{"compound": "monoclinic Tl2CuVO4", "space_group": "P21", "method": "PBE+U", "net moment [μB/atom]": 0.00}
{"compound": "B2 SrCd", "method": "DFT-r2SCAN", "density of states within about 0.2 eV of the Fermi level [states/eV per atom]": 0.686, "mean Fermi velocity [10⁵ m/s]": 6.308}
{"compound": "cubic ZrSi", "space_group": "Fm-3m", "method": "WC", "remark": "doubtful: it includes the strain energy of another functional's geometry", "energy relative to the Pnma structure [meV/atom]": 267.5}
{"compound": "rhombohedral Pb3CdSSe3", "space_group": "R3m", "system": "-2% biaxial strain in the (0001) plane", "method": "DFT-PBEsol", "remark": "doubtful: the gap is so narrow that the bands may be inverted", "hole mass (harmonic mean over directions) [m_e]": 0.212}
{"compound": "Ba5As3H", "space_group": "P63/mcm", "method": "PET-OMAD-S (machine-learned potential)", "volume [Å³/atom]": 31.3}
{"compound": "Hf3ZrS8", "space_group": "P-4m2", "method": "DFT-PBE", "mean electron mass [m_e]": 0.50}
{"compound": "tetragonal NaVO2S", "space_group": "P4/mmm", "method": "DFT-PBE", "energy of formation [eV/atom]": -1.67}
{"compound": "infinite-layer SrFeO2", "space_group": "P4/mmm", "system": "spins ferromagnetic", "method": "DFT-PBE", "volume [Å³/atom]": 13.6, "experimental value": "SrFeO2 (P4/mmm): volume = 13.84 Å³/atom (diffraction)"}
{"compound": "Li2NiTiS4", "space_group": "P2/m", "system": "-1% uniaxial strain along [001]", "method": "DFT-PBEsol", "net moment [μB/atom]": 0.06}
{"compound": "trigonal TiYAl2O6", "space_group": "P-3m1", "method": "WC", "net moment [μB/atom]": 0.10}
{"compound": "rock salt TiN", "system": "+0.5% uniaxial strain along [001]", "method": "DFT-r2SCAN", "remark": "without LO-TO splitting", "top optical phonon [cm-1]": 522}
{"compound": "TaSn3Se8", "system": "freestanding sheet", "method": "r2SCAN+rVV10", "work function [eV]": 5.67}
{"compound": "NaLaTi2O6", "space_group": "Amm2", "system": "-2.4% biaxial strain in the (010) plane", "method": "DFT-PBEsol", "energy relative to the unstrained cell [meV/atom]": 16.65, "mean in-plane stress, positive in tension [GPa]": -9.708}
{"compound": "ZrRuSi", "space_group": "P-62m", "method": "TPSS", "remark": "doubtful: it includes the strain energy of another functional's geometry", "energy of formation [eV/atom]": -0.98}
{"compound": "orthorhombic Au3Cu3Sn2", "space_group": "Amm2", "system": "-4.5% uniaxial strain along [010], other dimensions held", "method": "DFT-r2SCAN", "density of states within about 0.2 eV of the Fermi level [states/eV per atom]": 0.245, "uniaxial stress, positive in tension [GPa]": -6.161}
{"compound": "tetragonal CdSnO2", "space_group": "P4mm", "system": "at 3 GPa", "method": "PBE+D3(BJ)", "remark": "doubtful", "lattice constant a [Å]": 3.938, "lattice constant c [Å]": 4.048, "mean distance to the nearest neighbour [Å]": 2.207, "shortest distance from Sn to its first shell of neighbours [Å]": 2.199, "longest distance from Sn to its first shell of neighbours [Å]": 2.199}
{"compound": "monoclinic Hf5ZrN6", "space_group": "P2/m", "system": "-1% biaxial strain in the (001) plane", "method": "DFT-r2SCAN", "lattice constant a [Å]": 5.488, "lattice constant b [Å]": 3.164, "lattice constant c [Å]": 7.909, "density [g/cm³]": 12.91, "mean distance to the nearest neighbour [Å]": 2.235, "shortest distance from Zr to its first shell of neighbours [Å]": 2.297}
{"compound": "Be3ZnO4", "space_group": "Amm2", "system": "+1.5% uniaxial strain along [010]", "method": "DFT-PBE", "hole mass (harmonic mean over directions) [m_e]": 1.335, "energy relative to the unstrained cell [meV/atom]": 1.284, "uniaxial stress, positive in tension [GPa]": 3.409}
{"compound": "tetragonal CaNaO2", "space_group": "P4/mmm", "method": "PBE+D4", "energy of formation [eV/atom]": -1.85}
{"compound": "orthorhombic MnPdF4", "space_group": "Cmmm", "system": "spins ferromagnetic", "method": "DFT-PBEsol", "largest spin moment on one atom [μB]": 3.670}
{"compound": "cubic Pt3ZnO4", "space_group": "Pm-3n", "method": "SevenNet-0 (machine-learned potential)", "volume [Å³/atom]": 12.2}
{"compound": "orthorhombic BaSrTi2O6", "space_group": "Amm2", "method": "DFT-PBEsol", "lattice constant a [Å]": 7.846, "lattice constant b [Å]": 5.588, "lattice constant c [Å]": 5.601, "density [g/cm³]": 5.635, "mean distance to the nearest neighbour [Å]": 2.063, "shortest distance from Ba to its first shell of neighbours [Å]": 2.745}
{"compound": "beta-quartz GeO2", "space_group": "P6222", "method": "DFT-PBE", "density [g/cm³]": 3.390, "mean distance to the nearest neighbour [Å]": 1.766, "lattice constant a [Å]": 5.449, "lattice constant c [Å]": 5.979, "shortest distance from Ge to another atom [Å]": 1.766, "experimental value": "GeO2 (amorphous): density = 3.655 g/cm³ (initial bulk density of shock-wave sample)"}
{"compound": "orthorhombic TaNbS5", "space_group": "Imma", "system": "at 1 GPa", "method": "DFT-PBE", "computed band gap [eV]": 0.00}